Computed values

cubic SnO2 (space group No. 205) | DD-RSH-CAM with spin-orbit coupling | calculated bandgap energy: 3.4 eV [measured: SnO2 (P42/mnm): optical gap 3.63 eV (powder, diffuse reflectance)]